DFT results

## PbPo in Fm-3m
optB86b-vdW results
formation enthalpy: -0.3 eV/atom

## Pd7SrSe16O40 in P-1
HSE06+D3 results
formation enthalpy: -0.7 eV/atom

## Ca2ZnGe in P21/m
r2SCAN results
formation enthalpy: -0.6 eV/atom

## Ti42ON28 in R-3, no spin
r2SCAN results
formation enthalpy: -1.7 eV/atom

## CdCu2GeTe2Se2 in C2
HSE06 results
formation enthalpy: -0.4 eV/atom

## GaZnAsS in R3m
r2SCAN+rVV10 results
formation enthalpy: -0.7 eV/atom

## BeZn7Cd8Te12Se4 in P1
HSEsol results
formation enthalpy: -0.6 eV/atom

## IrHg7Cu16Si8Te24S8 in Cm
r2SCAN+rVV10 results
formation enthalpy: -0.2 eV/atom

## LiNO3 in R-3c
r2SCAN+rVV10 results
formation enthalpy: -1.1 eV/atom
measured: formation enthalpy -115.47 kcal/mol (298 K)

## Nb3P in P42/n
r2SCAN results
formation enthalpy: -0.7 eV/atom

## Zr2ON2 in C2/m
r2SCAN+rVV10 results
formation enthalpy: -2.4 eV/atom

## Zn3NiZrMg in R3m
r2SCAN results
formation enthalpy: -0.2 eV/atom

## N15S16F48P in Cm
HSE06+D3 results
formation enthalpy: -0.9 eV/atom

## RuW31 in Fm-3m, no spin
r2SCAN results
formation enthalpy: 0.0 eV/atom

## Zr11Co4Al9 in Cmmm
r2SCAN results
formation enthalpy: -0.5 eV/atom

## TlGaSe2 in I4/mcm
r2SCAN+rVV10 results
formation enthalpy: -0.7 eV/atom

## TcAl6Lu17O36 in P1
r2SCAN results
formation enthalpy: -3.6 eV/atom

## GeO in P212121
r2SCAN results
formation enthalpy: -1.2 eV/atom
measured: GeO (phase not stated): formation enthalpy -262 kJ/mol (298 K)

## V20PtSi4C7 in Cmm2
r2SCAN results
formation enthalpy: -0.5 eV/atom

## cubic double perovskite AlSr2SbO6
r2SCAN+rVV10 results
formation enthalpy: -2.9 eV/atom

## aurihydrargyrumite (Hg5Au6)
r2SCAN results
formation enthalpy: 0.0 eV/atom

## SrAu5Cd in I-4m2
r2SCAN results
formation enthalpy: -0.5 eV/atom

## zinc-blende InP in F-43m
r2SCAN+rVV10 results
formation enthalpy: -0.3 eV/atom
measured: formation enthalpy -75 kJ/mol (298 K, thermochemical tables)

## Fe3MnTi2 in P63/mmc
r2SCAN results
formation enthalpy: -0.2 eV/atom

## AlGaMgO4 in P4122
r2SCAN results
formation enthalpy: -2.8 eV/atom

## HfSe2I2 in C2/m
HSE06+D3 results
formation enthalpy: -1.0 eV/atom

## AlPd4Sb in Pnma
r2SCAN results
formation enthalpy: -0.6 eV/atom

## Au2AgCu in P4/mmm
r2SCAN results
formation enthalpy: -0.1 eV/atom

## Zr3Sn in I-4
r2SCAN results
formation enthalpy: -0.4 eV/atom

## BiPd in P63/mmc
r2SCAN+rVV10 results
formation enthalpy: -0.3 eV/atom

## BaSCNCl in P21/m
HSEsol results
formation enthalpy: -1.2 eV/atom

## Al15OsC8 in P3m1
r2SCAN results
formation enthalpy: 0.1 eV/atom